DFT results

orthorhombic HfSiO$_{4}$ (space group Cmmm, #65) by GGA-PBEsol → V/N 10.1 Å³ per atom; vs observed: HfSiO4 (I41/amd): volume 10.73 Å³/atom (diffraction)
cubic AuLiGa (space group F$\bar{4}$3m, #216), (110) face, 19.1 Å film by RPBE+D3 → density of states N(E) averaged over approximately E$_{F}$ ± 0.2 eV 0.386 states/eV per atom
trigonal ordered ZrS$_{0.5}$Se$_{1.5}$ (space group P3m1, #156), $\mathrm{Br_{Se}}$ center (site 2 of 3), 1 in 12 by rev-vdW-DF2 (remark: doubtful) → total magnetization of the cell 0.321 μB, maximum local spin moment 0.050 μB
cubic CsHgCl$_{3}$ (space group Pm$\bar{3}$m, #221) by GGA-PBEsol → incompressibility 34 GPa
triclinic AgZn$_{2}$InSe$_{4}$ (space group P1, #1), $\mathrm{V_{Zn}}^{0}$ center (site 1 of 2), 32-atom cell, from the pure elements by GGA-PBE → ΔE$_{f}$ 2.28 eV
rhombohedral ordered Ga$_{0.5}$Al$_{0.5}$Sb (space group R3m, #160), $\mathrm{Ga_{Al}}^{0}$ center, 28-atom cell, from the pure elements by GGA-PBE → ΔE$_{f}$ 0.01 eV
LiZn, (001) thin film, about 7 Å thick, with Mg for the outermost Li by GGA-PBE (remark: doubtful) → density of states N(E) averaged over approximately E$_{F}$ ± 0.2 eV 0.310 states/eV per atom
Al4AsP3 (space group P-43m) by GGA-PBEsol → V/N 21.0 Å³ per atom
SnCuO2 (space group P4mm), sheet, 4 layers by PBE+D3(BJ) (remark: doubtful) → work function 5.17 eV
HfO$_{2}$, (010) thin film, about 8 Å thick by GGA-PBEsol → theoretical bandgap 1.96 eV
scheelite-type CaZnF$_{4}$, (001) face, 5.6 Å film by GGA-PBE → ionization potential 8.20 eV
AlCl3 (space group C2/m, monoclinic), 2D form, 3-layer stack by HSE06@PBE → theoretical smallest direct gap 6.789 eV
tetragonal ordered Cd$_{0.5}$Zn$_{0.5}$Te (space group P$\bar{4}$m2, #115) by GGA-PBE → unit-cell edge length a 4.505 Å, cell length c 6.439 Å
WMo (space group Cmmm) by MACE-MPA-0 (machine-learned potential) → V/N 15.9 Å³ per atom
InGaO3 (space group R-3), (10-11) surface, 8.6 Å film by SevenNet-l3i5 (machine-learned potential) → γ$_{surf}$ 1.39 J/m^2
orthorhombic Al$_{3}$P$_{2}$As (space group Imm2, #44) by PET-OMat-S (machine-learned potential) → G$_{VRH}$ 44.02 GPa, polycrystalline Young's modulus (Hill) 111.0 GPa